Simulation summary

formula & space group & case & measured & functional & remark & result \\
\hline
Zr3Mg & Pm-3n & - & - & PBEsol & doubtful & DOS near E_F (about ±0.2 eV) 1.045 states/eV per atom \\
PtMnSTe & R3m & - & - & vdW-DF-cx & - & DOS near E_F (about ±0.2 eV) 0.430 states/eV per atom; ⟨v_F⟩ 4.148 10⁵ m/s; spin polarization around the Fermi energy 55.05 %; maximum local spin moment 3.319 Bohr magnetons \\
rock salt LiBr & - & - & electronic permittivity = 3.17, refractive index = 1.784 (at 589 nm, 298 K) & PBE+D3(BJ) & - & orientationally averaged electronic relative permittivity ε_r,∞ 3.522; directionally averaged long-wavelength refractive index 1.877; n_e − n_o 0.000 \\
SnGeSc4Te8 & C222 & +3% biaxial strain in the (001) plane & - & PBE & - & atomic volume 31.4 Å³ per atom \\
tetragonal LiOH & P4/nmm & -1.6% uniaxial strain along [110] & - & r²SCAN+D3(BJ) & - & ΔE vs. the undeformed cell 0.563 meV/atom; uniaxial normal stress (compression negative) -1.353 GPa \\
4H-SiC & P6_3mc & -2.4% biaxial strain in the (0001) plane & unstrained SiC (4H, P63mc): a = 3.07 Å (300 K), density = 3.22 g/cm³ (298 K, from lattice parameters) & PBE & - & unit cell dimension a 3.020 Å; unit cell dimension c 10.18 Å; density ρ 3.314 g cm⁻³; average nearest-neighbour interatomic distance 1.861 Å; minimum first-shell distance around Si 1.860 Å; longest center-to-vertex distance in the Si coordination polyhedron 1.897 Å \\
rhombohedral In4Te3 & R-3m & - & In4Te3 (Pnnm): volume = 31.62 Å³/atom (diffraction) & rVV10 & - & atomic volume 32.4 Å³ per atom \\
CuPt-ordered InGaP2 & R3m & +1.5% biaxial strain in the (0001) plane & unstrained InGaP2 (CuPt-ordered, R3m): band gap = 1.8 eV (298 K, approximate, spontaneously ordered sample) & GW (G0W0@PBE) & - & calculated lowest direct band-gap energy E_dir 1.038 eV \\
monoclinic CuV4O11 & Cm & - & - & r²SCAN & - & net magnetic moment μ 0.06 μB per atom \\
trigonal ZrMoN2 & P-3m1 & +2% uniaxial strain along [1-100], other dimensions held & - & r²SCAN & - & DOS near E_F (about ±0.2 eV) 0.332 states/eV per atom; ⟨v_F⟩ 3.445 10⁵ m/s \\
4H-Ge & P6_3/mmc & -2% biaxial strain in the (0001) plane & - & Tersoff (force field) & - & minimum optical phonon frequency ω_min at the Γ point (imaginary modes negative) 78.01 cm⁻¹ \\
orthorhombic LaHfNO2 & Pmma & - & - & r²SCAN & - & unit cell dimension a 5.942 Å; length of lattice vector b 3.978 Å; unit cell dimension c 5.974 Å; density ρ 8.547 g cm⁻³; average nearest-neighbour interatomic distance 2.152 Å; smallest separation between any hafnium atom and another atom 2.041 Å \\